{"compound": "ZnPd2In", "space_group": "Fm-3m", "method": "LAK", "mean atomic volume [Å³ per atom]": 16.9}
{"compound": "Heusler InCu2Sc", "method": "DFT (LDA)", "mean atomic volume [Å³ per atom]": 15.1, "experiment": "volume = 16.09 Å³/atom (diffraction)"}